DFT results

[rev-vdW-DF2] FeSe [Cmme], at 2 GPa: mean atomic volume = 17 Å3/atom; vs measured: FeSe (P4/nmm) at ambient pressure: volume = 19.66 Å³/atom (295 K, diffraction)
[MEAM (force field)] Zr [Fm-3m]: elastic Debye temperature θD = 290.9 K; vs measured: Zr (hexagonal, P63/mmc): Debye temperature = 288 K
[SevenNet-0 (machine-learned potential)] YLaO₂F₂ [R3m]: formation energy per atom = -3.8 eV per atom
[HSE06@PBE] B₂NP [P3m1]: theoretical Eg (direct) = 1.812 eV
[PBEsol] Al₂GaPAs₂ [P3m1]: mean atomic volume = 22 Å3/atom
[PET-OMat-S (machine-learned potential)] Fe4Co [Fmmm], +1.5% uniaxial strain along [100]: mean atomic volume = 12 Å3/atom
[HSE06@PBE] CdCsI₂Br [Pmmm]: theoretical bandgap = 2.2 eV
[PBEsol] PtSrSb [P-6m2]: density of electronic states g(E) within roughly 0.2 eV on either side of the Fermi level = 0.478 states/eV per atom, average vF = 6.232 10⁵ m/s
[r2SCAN] γ-MoC [P-6m2]: formation energy per atom = -0.2 eV per atom; vs measured: formation enthalpy = -8.4 kJ/mol, or -0.0435 eV/atom (simple hexagonal, 298 K)
[PBEsol] zinc-blende ZnS, -1.6% axial strain in the [001] direction: mean atomic volume = 19 Å3/atom; vs measured: unstrained ZnS (F-43m): volume = 19.78 Å³/atom (diffraction)
[PBEsol] W₂VSiGe₅ [Cm]: mean atomic volume = 14 Å3/atom
[SCAN] CuGaInO₄ [R3m], +2% axial strain in the [0001] direction: magnetic moment per atom = 0.1 μB per atom
[SevenNet-0 (machine-learned potential)] SnTi₂CdO₆ [R3] (remark: without LO-TO splitting): highest optical phonon frequency at Γ = 634 cm^-1
[LDA] ordered Mg₀.₅Zn₀.₅S₀.₇₅Se₀.₂₅ [P3m1] (remark: doubtful: it includes the strain energy of another functional's geometry): formation energy per atom = -1.1 eV per atom
[rVV10] 2H-WS₂ [P6₃/mmc], -1.5% equibiaxial strain in (0001): mean atomic volume = 18 Å3/atom; vs measured: unstrained WS2 (P63/mmc): volume = 17.68 Å³/atom (diffraction)
[r2SCAN] Al₂Ga₄P₃As₃ [P3m1], +1% axial strain in the [11-20] direction: direction-averaged hole mass mh (harmonic mean) = 0.261 mₑ, strain-induced change in total energy = 0.845 meV/atom, uniaxial stress (+ tensile, − compressive) = 1.310 GPa
[PBEsol] Pb₃Si₅ [Amm2]: a-axis lattice constant = 3.948 angstrom, unit cell dimension b = 8.607 angstrom, lattice parameter c = 12.46 angstrom, volumetric mass density = 5.979 g/cm³, average nearest-neighbor distance ⟨dNN⟩ = 2.481 angstrom, d_min(Si–first shell) = 2.368 angstrom
[r2SCAN] RuTiO₃ [R3c], -3% biaxial strain parallel to (0001), zero out-of-plane strain: strain-induced change in total energy = 30.29 meV/atom, average in-plane stress (σxx + σyy)/2 (tensile > 0) = -16.24 GPa
[PBEsol] ordered In₀.₅Al₀.₅N [P3m1], 3 GPa (remark: without LO-TO splitting): highest optical phonon frequency at Γ = 725 cm^-1
[LDA (VWN)] MgLi [P4/mmm]: theoretical bandgap = 0.0 eV
[LDA] WCrN₂ [R-3m] (remark: not the ground state): magnetic moment per atom = 0.6 μB per atom
[PBE+D3(BJ)] InBi₈LiTe₁₄ [P2/m]: formation energy per atom = -0.3 eV per atom
[PBEsol] Ta₂ZrC₃ [C2/m], +0.75% equibiaxial strain in (001): density of electronic states g(E) within roughly 0.4 eV on either side of the Fermi level = 0.297 states/eV per atom, strain-induced change in total energy = 2.288 meV/atom, average in-plane stress (σxx + σyy)/2 (tensile > 0) = 4.417 GPa
[PET-OMat-S+D3(BJ) (machine-learned potential)] ordered AlAs₀.₂₅Sb₀.₇₅ [R3m], +3% biaxial strain parallel to (0001), zero out-of-plane strain: lowest zone-center optical phonon frequency (negative if imaginary) = 42.33 cm^-1
[PBEsol] tetragonal TiBaO₃, 8 GPa: a-axis lattice constant = 3.928 angstrom, lattice parameter c = 3.942 angstrom, volumetric mass density = 6.367 g/cm³, average nearest-neighbor distance ⟨dNN⟩ = 2.098 angstrom; vs measured: TiBaO3 (tetragonal perovskite, P4mm) at ambient pressure: a = 3.99, c = 4.03 Å (298 K, diffraction); TiBaO3 (tetragonal, P4mm) at ambient pressure: density = 5.9988 g/cm³ (single crystal, 298 K)
[PBEsol] HfZrSiTa [Pm]: mean atomic volume = 19 Å3/atom
[SevenNet-l3i5+D3(BJ) (machine-learned potential)] NbSe₂Br₂ [C2/m]: mean atomic volume = 26 Å3/atom; vs measured: volume = 25.58 Å³/atom (293 K, diffraction)
[PBE] brookite TiO2 [Pbca], -0.5% uniaxial strain along [010]: a-axis lattice constant = 5.188 angstrom, unit cell dimension b = 9.218 angstrom, lattice parameter c = 5.515 angstrom, volumetric mass density = 4.023 g/cm³, average nearest-neighbor distance ⟨dNN⟩ = 1.887 angstrom, d_min(Ti–first shell) = 1.866 angstrom; vs measured: TiO2 (Pbca): a = 5.145, b = 9.184, c = 5.447 Å (diffraction, on the paper's own axes); unstrained TiO2 (brookite, Pbca): density = 4.17 g/cm³ (given as relative density)
[r2SCANh] ordered YSc₀.₅In₀.₅N₂ [Pmmm], [100]–[010] shear strain: +2.25%: theoretical bandgap = 1.7 eV
[PBEsol] Zr₂CN [Pmmn] (remark: doubtful: the k-mesh, or the interpolation on it, may be too coarse): density of electronic states g(E) within roughly 0.2 eV on either side of the Fermi level = 0.220 states/eV per atom
[r2SCAN] B1 LaAs (remark: doubtful: it includes the strain energy of another functional's geometry): formation energy per atom = -1.9 eV per atom; vs measured: formation enthalpy = -73 kcal/mol, or -1.58 eV/atom (NaCl structure)
[PBEsol] CdTe, 4 GPa: mean atomic volume = 32 Å3/atom; vs measured: CdTe (F-43m) at ambient pressure: volume = 34.01 Å³/atom (diffraction)